DFT results

Calculations on orthorhombic ordered Sn0.125Si0.375Ge0.5 in Pmm2 with PBEsol yield a calculated minimum direct energy gap of 0.256 eV. Calculations on monoclinic Ni5PtCo3Fe3 in Pm with PBEsol yield a density of states within about 0.4 eV of the Fermi energy of 0.831 states/eV per atom, a spin polarisation near the Fermi level of -43.72 % and a highest spin moment of any atom of 2.755 Bohr magnetons. With PBE, we obtain for tetragonal B2S2Te in I41md ([110] axis strained uniaxially by -3.6%) an a-axis length of 6.178 Å, a unit-cell edge length c of 8.783 Å, a calculated density of 4.232 g/cm³, a mean nearest-neighbour distance of 2.005 Å, a shortest bond length from Te to its first coordination sphere of 2.250 Å and a maximum first-shell bond length around tellurium of 2.250 Å. With PBEsol, we obtain for InScO3 in P63/mmc (on the lattice of InAlO3) (remark: doubtful) a hole effective mass mh* harmonically averaged over directions of 1.172 m_e. Calculations on rhombohedral CaBaOS in R3m with PBE yield a static dielectric constant ε0 of 22.4. Measurements on InCuO2 (R-3m) find a volume of 13.60 Å³/atom (diffraction). With PBE, we obtain for 2H-InCuO2 in P63/mmc a cell volume per atom of 14.3 Å^3/atom. With PBE+D3(BJ), we obtain for rhombohedral Zn6MgSe7 in R3m (biaxially strained by +1.6% in the (0001) plane, cell otherwise fixed) a conduction-band effective mass of 0.10 m_e. Calculations on monoclinic TaScCl8 in P2 (+2.25% shear, axes [010] and [100]) with PBE (remark: doubtful) yield a hole effective mass mh* harmonically averaged over directions of 2.170 m_e. With PBE, we obtain for Mg4SnN4 in P-43m a bulk modulus K of 109 GPa. Calculations on hexagonal Al3ScC3 in P63/mmc with MS2 yield a calculated energy band gap of 0.26 eV. When TlI (Cmcm) is measured, the density is 7.1 g/cm³ (298 K). With r2SCAN+rVV10, we obtain for hexagonal TlI in P63/mmc a calculated density of 5.223 g/cm³, a mean nearest-neighbour distance of 3.422 Å, an a-axis length of 5.926 Å, a unit-cell edge length c of 6.925 Å and a min. NN distance for Tl of 3.422 Å. Calculations on orthorhombic ordered W0.5Mo0.5 in Cmme with PBEsol yield a lowest q = 0 optical phonon frequency ν_opt (minus sign if imaginary) of 104.4 cm-1. With MACE-MPA-0 (machine-learned potential), we obtain for Ti2La2O7 pyrochlore (biaxial ε∥ = -1%, (001) plane) an elastic strain energy of 2.512 meV atom⁻¹ and a mean in-plane stress σ∥ (positive = tensile) of -3.109 GPa. With r2SCAN, we obtain for tetragonal Zn2FePd in P4/mmm (lattice fixed to that of PdPtZn2) a magnetization M of 0.71 μB per atom. Calculations on emplectite (BiCuS2) (uniaxial strain ∥ [100]: +3%, transverse dimensions constant) with PBE yield a conduction-band effective mass of 0.43 m_e. Calculations on cubic AgRbF3 in Pm-3m ([111] axis strained uniaxially by -0.5%) with PBEsol yield a density of states within about 0.2 eV of the Fermi energy of 0.273 states/eV per atom, an elastic strain energy of 0.086 meV atom⁻¹ and a longitudinal stress in uniaxial tension (+) or compression (−) of -0.216 GPa. Calculations on monoclinic ordered Na0.5Li0.5VSe2 in P2/m ([001] axis strained uniaxially by -0.75%) with PBEsol yield a magnetization M of 0.50 μB per atom. With PBEsol, we obtain for orthorhombic AlGaInN3 in Imm2 a hole effective mass mh* harmonically averaged over directions of 0.358 m_e. With r2SCAN+rVV10, we obtain for monoclinic B2NP in Cm a cell volume per atom of 9.6 Å^3/atom. Experimentally, unstrained NiLuSb (F-43m) has a volume of 20.04 Å³/atom (diffraction). Calculations on half-Heusler NiLuSb (biaxial ε∥ = +3.6%, (111) plane) with r2SCAN yield a cell volume per atom of 21.2 Å^3/atom. Calculations on orthorhombic In2W2PC in Amm2 with PBE+D3(BJ) yield a cell volume per atom of 16.6 Å^3/atom. With PBEsol, we obtain for monoclinic Cu7TlO4 in C2/m a calculated density of 6.988 g/cm³, a mean nearest-neighbour distance of 1.887 Å, an a-axis length of 6.175 Å, a b-axis lattice constant of 5.953 Å, a unit-cell edge length c of 9.432 Å and a β (conventional cell) of 102.1 deg. With PBEsol, we obtain for orthorhombic ordered In0.25Ga0.25Al0.5Sb in Pmm2 (at a pressure of 4 GPa) (remark: without LO-TO splitting) a highest Γ-point phonon frequency of 339 cm-1. Calculations on orthorhombic PtZrSi in Pnma (biaxial ε∥ = +3%, (001) plane) with r2SCAN+D3(BJ) (remark: without LO-TO splitting) yield a highest Γ-point phonon frequency of 378 cm-1.